We ran PBEsol on orthorhombic Cu3Au3Ag2In6Sn2 [#42] and found that its E_form is -0.07 eV per atom.

We ran PET-OMat-S (machine-learned potential) on Ca3EuBi2Sb4 [Cm] and found that its E_form is -0.71 eV per atom.

When Co4P4TeSe3 [Pc] is calculated with SevenNet-0 (machine-learned potential), the E_form is -0.44 eV per atom.

When monoclinic InSbTe3 [#10] is calculated with LDA (remark: doubtful: it includes the strain energy of another functional's geometry), the E_form is -0.16 eV per atom.

When Ge5Si [P21/m] is calculated with optB88-vdW (remark: doubtful: it includes the strain energy of another functional's geometry), the E_form is 0.03 eV per atom.

Experimentally, Cs2NaUCl6 (Fm-3m) has a formation enthalpy of -2200 kJ/mol (298.15 K, solution calorimetry). When cubic Cs2NaUCl6 [#225] is calculated with PBEsol, the E_form is -1.87 eV per atom.

When Mg2Pd2Ga3 [C2/m] is calculated with r2SCAN, the E_form is -0.54 eV per atom.

We ran PET-MAD-S 1.6+D3(BJ) (machine-learned potential) on tetragonal CuAlTeS [#81] and found that its E_form is -0.66 eV per atom.

We ran LDA on TaSi3Ge4 [P-43m] (remark: doubtful: it includes the strain energy of another functional's geometry) and found that its E_form is 0.43 eV per atom.

When orthorhombic LaPdSn [#62] is calculated with rev-vdW-DF2 (remark: doubtful: it includes the strain energy of another functional's geometry), the E_form is -0.85 eV per atom.

We ran LDA on orthorhombic BaSrSi3 [#38] (remark: doubtful: it includes the strain energy of another functional's geometry) and found that its E_form is -0.52 eV per atom.

In experiments on GeO2 (phase not stated), the formation enthalpy is -131.7 kcal/mol (298 K). When α-PbO2-type germanium dioxide [#60] is calculated with r2SCAN, the E_form is -1.83 eV per atom.

When trigonal Pt7Cu2 [#162] is calculated with r2SCAN, the E_form is -0.10 eV per atom.

We ran WC on tetragonal CaRhSb2 [#129] (remark: doubtful: it includes the strain energy of another functional's geometry) and found that its E_form is -0.68 eV per atom.

We ran PBEsol on monoclinic YGa3Cu4O8 [#12] and found that its E_form is -1.56 eV per atom.

When monoclinic Ni3PtSi4 [#6] is calculated with PBEsol, the E_form is -0.62 eV per atom.

We ran PET-MAD-S 1.6 (machine-learned potential) on Au3Zn [R-3m] and found that its E_form is -0.08 eV per atom.

We ran GAM on monoclinic Ba2Mg4SbAsBi2 [#8] and found that its E_form is -0.22 eV per atom.

When rhombohedral Au6In5Bi [#155] is calculated with PET-OMat-S (machine-learned potential), the E_form is -0.21 eV per atom.

When monoclinic Ga6Te2Se3S [#8] is calculated with PET-OMAD-S+D3(BJ) (machine-learned potential), the E_form is -0.45 eV per atom.

When Ti4IrRh [P4/mmm] is calculated with SG4 (remark: doubtful: it includes the strain energy of another functional's geometry), the E_form is -0.67 eV per atom.

When Mg2PtPd [Cmmm] is calculated with LAK (remark: doubtful: it includes the strain energy of another functional's geometry), the E_form is -0.79 eV per atom.

When orthorhombic ordered Sn0.75Ge0.25Te [#38] is calculated with mBEEF (remark: doubtful: it includes the strain energy of another functional's geometry), the E_form is -0.10 eV per atom.

We ran PBEsol on orthorhombic Y2Cu4Al3Ga [#38] and found that its E_form is -0.39 eV per atom.